Simulation summary

Crystal & Space group & System & Method & Remark & Result & expt. \\
\hline
orthorhombic Au$_6$CuAl$_2$ & Fmmm, no. 69 & (010) surface, film thickness 11.2 Å & PET-OMat-S (machine-learned potential) & - & surface energy γ 0.66 J/m² & - \\
orthorhombic ZnCdAc$_4$O$_8$ & Cmmm, no. 65 & - & PBEsol & doubtful: it relaxed to a cell whose proportions differ from the given one's by over 8% & average volume per atom 15.5 Å3/atom & - \\
monoclinic SrPd$_4$Al$_8$ & C2/m, no. 12 & - & PBEsol & - & electronic DOS in a window of about ±0.4 eV centered on the Fermi energy 0.293 states/eV per atom & - \\
tetragonal GdBi$_2$O$_4$Cl & P4/mmm, no. 123 & sulfur at the oxygen position (SO), 1-in-16 replacement & MACE-MPA-0 (machine-learned potential) & - & energy of substitution 3.60 eV & - \\
Sc$_2$RuIr & - & (110)-oriented slab, approximately 9 Å thick, with Pt on the outermost Ir sites & LDA & - & electron work function 4.42 eV & - \\
tetragonal ScTiCu$_4$GaAl & P4/mmm, no. 123 & tin at the aluminum position (SnAl), 1-in-4 replacement & r2SCAN+SOC & - & electronic DOS in a window of about ±0.4 eV centered on the Fermi energy 0.300 states/eV per atom & - \\
hexagonal CaCdPH & P6$_3$mc, no. 186 & neutral missing cadmium atom (VCd), 32-atom supercell & TASK & doubtful: the moment doesn't fit the electron count, so bands are partly filled on this k-mesh & calculated widest band gap in the vicinity of the Fermi level 2.049 eV; calculated HOMO-LUMO energy gap ΔE$_{HL}$ 0.000 eV & - \\
Pt$_2$B & - & (10-11)-oriented slab, approximately 10 Å thick, with Ni on the outermost Pt sites & r²SCAN & - & electronic DOS in a window of about ±0.2 eV centered on the Fermi energy 0.368 states/eV per atom & - \\
hexagonal LaRuZn & P-62m, no. 189 & (10-10) surface, film thickness 6.0 Å & MS-B86bl & - & electron work function 2.61 eV & - \\
tetragonal HfZrTiNi & I4/mmm, no. 139 & - & PBEsol & - & average volume per atom 17.4 Å3/atom & - \\
CaTi2O4-type iron(II) chromite & - & - & HSE06 & - & calculated HOMO-LUMO energy gap ΔE$_{HL}$ 2.628 eV; maximum atom-resolved spin moment 3.564 μ_B & - \\
monoclinic hafnia & - & - & PET-OMAD-S (machine-learned potential) & - & average volume per atom 11.3 Å3/atom & volume = 11.53 Å³/atom (diffraction) \\
double perovskite strontium aluminum tantalate & Fm-3m, no. 225 & silver at the aluminum position (AgAl), 1-in-4 replacement & HSE06 & - & calculated widest band gap in the vicinity of the Fermi level 3.006 eV; calculated HOMO-LUMO energy gap ΔE$_{HL}$ 0.000 eV & - \\
Ta$_2$WMn & - & (100)-oriented slab, thickness ≈ 9 Å, indexed as {110} in the underlying cubic cell & HSE06 & - & electron work function 4.80 eV & - \\
Fe4PdNi5 & Pmmm & (110) surface, 6.1 Å film & PBEsol & - & mean nearest-neighbour distance 2.443 Å; slab thickness between the outermost nuclei 4.316 Å; minimum distance between any two atoms 2.419 Å & - \\
tetragonal Hf$_2$TiTaN & P4/mmm, no. 123 & neutral antisite tantalum on the titanium sublattice (TaTi), 30-atom supercell & PBEsol & - & electronic DOS in a window of about ±0.4 eV centered on the Fermi energy 0.728 states/eV per atom & - \\
rhombohedral Ti$_2$CAs & R-3m, no. 166 & - & PBEsol & - & formation energy per atom -0.89 eV per atom & - \\
cubic Mg$_2$NbIr & F-43m, no. 216 & (110) surface, film thickness 9.0 Å & PBEsol & - & surface energy γ 1.76 J/m² & - \\
wurtzite silicon carbide & - & hydrogen at the silicon position (HSi), 1-in-24 replacement & AM05 & - & total spin moment m$_s$ of the cell 1 μ_B; maximum atom-resolved spin moment 0.416 μ_B & - \\
orthorhombic Sc$_2$Co$_2$Si & Immm, no. 71 & (100) surface, film thickness 3.8 Å & r²SCAN & - & electron work function 3.64 eV & - \\
cubic Ti$_2$NbIn & Fm-3m, no. 225 & - & PBEsol & - & elastic modulus C$_{44}$ 65.55 GPa; Poisson's ratio (Hill) 0.333; v$_L$ (polycrystal) 5.320 km/s; polycrystalline transverse sound velocity 2.664 km/s; θ$_D$ from elastic constants 343.2 K & - \\
cubic Sc$_5$CuS$_8$ & F-43m, no. 216 & - & B1WC & - & calculated bandgap energy 2.14 eV & - \\
monoclinic potassium neodymium tungstate (KNdW$_2$O$_8$) & C2/m, no. 12 & - & r²SCAN & - & maximum atom-resolved spin moment 2.666 μ_B & - \\
FeSi & Pm-3m & (110) surface, 17.4 Å film & LDA & - & electronic DOS in a window of about ±0.2 eV centered on the Fermi energy 0.321 states/eV per atom & - \\